Computed values

Formula; Space group; System; experiment; Functional; Calculated E_g [eV]
LiGaC; No. 216; -; -; HSE06@PBE; 1.67
AlGa₃Sb₄; No. 215; -; -; LDA; 0.41
Cd₂ZnS₂Se(010) surface; No. 8; film thickness 8.0 Å; -; revPBE; 1.98
Sc₂TiSiO₇(010) surface; No. 8; film thickness 4.3 Å; -; HSE06; 4.85
VMoN₂(112̄0) surface; No. 187; film thickness 4.2 Å; -; GGA-PBE; 0.00
In3Al2GaS3Se3; -; sheet; -; PBE0@PBE; 3.54
CdBrI; No. 156; isolated sheet, 4 monolayers; -; PBE+D3(BJ); 1.62
vacancy-ordered double perovskite Rb2SnBr6; Fm-3m; (111) surface, 18.4 Å film; -; rSCAN; 1.76
MnZnBr₄; No. 10; isolated sheet, 1-layer-thick film; -; HSE06; 3.73
KMg₂Zn₂AsO₃; No. 38; -; -; MS2; 0.62
Ge₂SbAlSe₅; No. 156; isolated sheet, 2 monolayers; -; LDA; 0.00
FeB-type hafnium monosilicide(100) surface; No. 62; film thickness 10.2 Å; -; LDA; 0.00
NaLiNb2Br12; Pc; sheet, 1 layer; -; GGA-PBE; 1.48
CsAuI2Cl; I4/mmm; -; -; LDA; 0.46
δ-gallium(II) selenide; No. 186; isolated sheet, 1-layer-thick film; GaSe (P63mc): band gap 3.5 eV (film, 1 layer, 77 K, scanning tunnelling spectroscopy); LDA; 1.89
TiMoSe₄; No. 51; -; -; PBE+D3(BJ); 0.00
SnGe(110) surface; No. 216; H-terminated 4.4 Å slab; -; GGA-PBE; 1.42
Cs2PdCl6; Fm-3m; -; -; GW (G0W0@PBE); 3.74
RhCu₂(001) surface; No. 139; film thickness 10.9 Å; -; GGA-PBEsol; 0.00
diamond cubic silicon(311) surface; No. 227; H-terminated 9.8 Å slab; bulk Si (cubic, Fd-3m): band gap 1.12 eV (298 K); HSE06@PBE; 1.97
3R-molybdenum diselenide; -; isolated sheet, 2 monolayers; MoSe2 (R3m): optical gap 1.54 eV (nanostructure, 1 layer, photoluminescence); r²SCAN+rVV10; 1.22
HfGe₃Si₄O₁₆; No. 1; -; -; r²SCAN; 5.23
3C-gallium(III) phosphide(110) surface; -; film thickness 9.6 Å; bulk GaP (zincblende, F-43m): band gap 2.27 eV (300 K, indirect); HSE06@PBE; 1.58
FePtNi(100) surface; No. 44; film thickness 4.0 Å; -; GGA-PBE; 0.00